Formula	Symmetry	Case	Theory	Remark	ε(0)	experiment
InAlP2	P-4m2	+3% uniaxial strain along [001]	DFT-PBEsol	-	12.3	-
LuSF	No. 166	sheared by +1.12% between the [0001] and [11-20] axes	DFT-PBEsol	-	14.9	-
sodium chromium oxide Na2CrO4	No. 148	biaxially strained by -0.5% in the (0001) plane	DFT-r2SCAN	-	5.7	-
ordered Sc0.5In0.5N	No. 166	-	DFT-PBEsol	-	42.7	-
C9H6FNO3Te	No. 2	-	r2SCAN+D3(BJ)-ATM	-	4.2	-
ordered Hf0.5Zr0.5O2	No. 88	biaxially strained by +0.5% in the (001) plane	DFT-PBEsol	-	65.3	Hf0.5Zr0.5O2 (orthorhombic Pca2_1 (ferroelectric), Pca21): static permittivity 32 (film, 10 nm, 300 K, capacitance-electric field measurement)
AlBN2	No. 115	biaxially strained by +3% in the (110) plane	DFT-PBEsol	-	10.3	-
BN	F-43m	+1% biaxial strain in the (111) plane	DFT-PBEsol	-	7.0	unstrained BN (zincblende, F-43m): static permittivity 7.1
Na2CdBr4	Cmmm	-	DFT-PBEsol	-	6.4	-
uranium cadmium oxide UCdO4	No. 65	+2.4% [001] uniaxial strain	DFT-PBEsol	-	16.2	-
RbBrF	No. 139	-	DFT-PBEsol	-	8.7	-
InAl4P4As	I-4	-	DFT-PBEsol	-	11.4	-
ordered Hf0.5Ti0.5O2	No. 113	-	DFT-PBEsol	doubtful	136.7	Hf0.5Ti0.5O2 (alloy, Pbcn): static permittivity 33 (293 K, dielectric measurement at 1 kHz)
rock-salt KBr	No. 225	+1.5% [111] uniaxial strain	DFT-PBEsol	-	5.3	unstrained KBr (B1, Fm-3m): static permittivity 4.9 (at 100 Hz to 10 GHz)
Mg2Sc2O5	P63/mmc	-	DFT-PBEsol	-	16.3	-
rock-salt TlCl	Fm-3m	-	GAM	-	20.0	TlCl (Pm-3m): static permittivity 32.2 (293 K, at 1 to 100 kHz)
barium indium tin oxide BaIn2SnO6	No. 148	-	DFT-PBEsol	-	10.3	-
barium strontium silver arsenide BaSrAgAs	No. 216	-	DFT-PBEsol	doubtful	56.5	-
AlF3	Pm-3m	-	DFT-PBEsol	-	4.7	AlF3 (R-3c): static permittivity 6
CsScH2P2O8	No. 14	+4.5% [100] uniaxial strain	DFT-PBEsol	-	9.3	-
ordered In0.25Al0.75N	No. 6	-	DFT-PBEsol	-	9.6	-
vacancy-ordered double perovskite Rb2PtCl6	No. 225	biaxially strained by -0.5% in the (001) plane	DFT-r2SCAN	-	5.6	-
La2SiO5	No. 15	-	DFT-PBEsol	-	13.2	-
Cd4S3Te	Pm	-	DFT-r2SCAN	doubtful	9.7	-
Mg2CdZnO4	Pm	+0.8% uniaxial strain along [100]	DFT-PBEsol	-	8.0	-
YZn2SbO6	No. 146	-	DFT-PBEsol	-	20.0	-
lithium niobium oxide Li3NbO8	No. 121	-	DFT-PBEsol	-	11.7	-
Na2GeMoN4	No. 82	-	DFT-PBEsol	-	13.2	-
Li4UO5	I4/m	+2.25% biaxial strain in the (001) plane, other dimensions held	N12	-	18.0	-
ordered Ga0.5Al0.5As	No. 115	sheared by +1.8% between the [100] and [001] axes	DFT-PBEsol	doubtful	13.4	-
Sc2GeO5	C2/c	+2% uniaxial strain along [010], other dimensions held	DFT-r2SCAN	-	11.6	-
FrAg2CuS2	C2/m	-	DFT-PBEsol	-	7.3	-